Calculated properties

When h-boron nitride [P6₃/mmc, hexagonal] is calculated with PW91, the computed minimum vertical band gap is 3.581 eV. In experiments on BN (hexagonal (layered), P63/mmc), the smallest direct gap is 6.42 eV (film, 300 K, photocurrent excitation spectroscopy).

We ran HSE06@PBE on wurtzite lithium chloride and found that its computed minimum vertical band gap is 7.295 eV. Experimentally, LiCl (NaCl structure, Fm-3m) has a band gap of 9.5 eV (approximate value).